FeGe (space group P4/mmm) / r2SCAN / formation energy from the elements 0.3 eV/atom
triclinic Ag₁₅HgMoO₄(AsO₄)(SO₄)₂Te₄ (space group P1, triclinic) / r2SCAN / calculated band gap Eg 0.7 eV
(201)-oriented monoclinic Li₃Ag₂AuGa₄Al₂O₁₂ surface (space group C2/m, monoclinic) / r2SCAN (remark: may be polar) / specific surface energy 1.1 J/m^2
orthorhombic Zn₂GaVN₄ (space group Pbca, orthorhombic) / r2SCAN / net magnetic moment μ 0.0 μB per atom
monoclinic CuPS₂ (space group C2/c, monoclinic) / r²SCAN+rVV10 / volume per atom 19 A^3/atom
triclinic Mg₅Cd₃GaSe₉ (space group P1, triclinic) / HSEsol / volume per atom 27 A^3/atom
(010)-oriented orthorhombic Cu₂GeSeS₂ surface (space group Imm2, orthorhombic) / r2SCAN / specific surface energy 0.4 J/m^2
rhombohedral KLa₃Te₄ (space group R3̄m, rhombohedral) / r2SCAN / calculated band gap Eg 0.0 eV
monoclinic B₂TeF₆ (space group C2, monoclinic), Hᵢ center / the study of a defect in HSE06 (with r²SCAN+rVV10's lattice and size correction) / formation energy of interstitial H⁺ at the valence band maximum (HSE06, relative to H₂ gas) 1.07 eV
tetragonal W₅Si₃ (pentatungsten trisilicide) (space group P4/nmm, tetragonal) / LDA / calculated band gap Eg 0.0 eV; vs measured: W5Si3 (I4/mcm): band gap = 0 eV (a metal, no gap)
Na3As (space group Fm-3m) / r²SCAN+rVV10 / volume per atom 22 A^3/atom; vs measured: Na3As (P63/mmc): volume = 25.17 Å³/atom (diffraction)
Sc2O2Te (space group C2/c) / HSE06 / calculated smallest valence-to-conduction band separation at the same k-point 2.53 eV